{"formula": "BaBi", "sg": "C2/m", "xc": "PET-OMAD-S (machine-learned potential)", "enthalpy of formation [eV per atom]": -0.84}
{"formula": "Mo4S7Te", "sg": "R3m", "xc": "HISS", "mean atomic volume [Å^3/atom]": 18.8}
{"formula": "Au4GaAl3", "sg": "P4/mmm", "xc": "DFT (PBEsol)", "computed E_g [eV]": 0.00}
{"formula": "cadmium zinc gallium oxide CdZnGa4O8", "sg": "R3m", "xc": "PET-MAD-S 1.6 (machine-learned potential)", "elastic modulus C44 [GPa]": 48.46, "ν (Hill average)": 0.354, "polycrystalline longitudinal sound velocity [km s⁻¹]": 6.370, "polycrystalline transverse sound velocity [km s⁻¹]": 3.028, "Debye temperature derived from elastic moduli [K]": 457.0}
{"formula": "Ba5Sr3Au4 intermetallic", "sg": "Cm", "xc": "SevenNet-l3i5 (machine-learned potential)", "enthalpy of formation [eV per atom]": -0.63}
{"formula": "lithium chromium molybdenum oxide Li3CrMo2O6", "sg": "C2/m", "xc": "r2SCAN+SOC", "remark": "not the ground state; doubtful", "density of states N(E) averaged over approximately E_F ± 0.4 eV [states/eV per atom]": 0.096, "highest spin magnetic moment among all atomic sites [μ_B]": 2.370, "maximum on-site orbital magnetic moment (absolute value) [μ_B]": 0.022}
{"formula": "LiTlZrF6", "sg": "P312", "case": "+3% biaxial strain in the (0001) plane, other dimensions held", "xc": "DFT (r2SCAN)", "energy difference ΔE with respect to the unstrained lattice [meV per atom]": 6.523, "average in-plane normal stress (+ tensile, − compressive) [GPa]": 1.890}
{"formula": "Y2NiCuC", "sg": "P4/mmm", "xc": "hybrid DFT (HSE06)", "density of states N(E) averaged over approximately E_F ± 0.2 eV [states/eV per atom]": 0.483, "modulus of rigidity (Hill average) [GPa]": 48.56, "E_VRH [GPa]": 126.3, "elastic modulus C11 [GPa]": 201.4, "elastic modulus C12 [GPa]": 35.49, "elastic modulus C13 [GPa]": 62.40}
{"formula": "LiMg intermetallic", "sg": "P-6m2", "xc": "DFT (PBEsol)", "ρλ product along [001] [10⁻¹⁶ Ω m²]": 12.40}
{"formula": "TaPO5", "sg": "P4/nmm", "case": "under an applied pressure of 5 GPa", "xc": "DFT (PBEsol)", "mean atomic volume [Å^3/atom]": 11.5, "measured": "TaPO5 (P21/c) at ambient pressure: volume = 14.08 Å³/atom (diffraction)"}
{"formula": "reidite (ZrSiO4)", "sg": "I41/a", "xc": "DFT (r2SCAN)", "computed E_g [eV]": 4.75, "measured": "ZrSiO4 (phase not stated): band gap = 6.5 eV"}
{"formula": "La4S2TeSeH4", "sg": "C2/m", "case": "biaxial ε_∥ = +0.75%, (010) plane", "xc": "DSH+SOC", "computed E_g [eV]": 2.89}
{"formula": "barium indium aluminum telluride BaInAlTe4", "sg": "P4/nbm", "xc": "DFT (r2SCAN)", "electron effective mass m* [m0]": 0.26}
{"formula": "Ca2Au2AsP", "sg": "P3m1", "case": "under +3.6% shear between [0001] and [11-20]", "xc": "hybrid DFT (HSE06)", "remark": "doubtful", "energy difference ΔE with respect to the unstrained lattice [meV per atom]": 2.082, "stress in shear [GPa]": 0.878}
{"formula": "magnesium mercury zinc telluride Mg4HgZnTe6", "sg": "P3m1", "case": "fixed Cd4HgZnTe6 cell", "xc": "optB88-vdW", "computed E_g [eV]": 0.58}
{"formula": "AgCu3Al2", "sg": "P3m1", "xc": "DFT (PBEsol)", "bulk resistivity at room temperature [uOhm cm]": 6.5}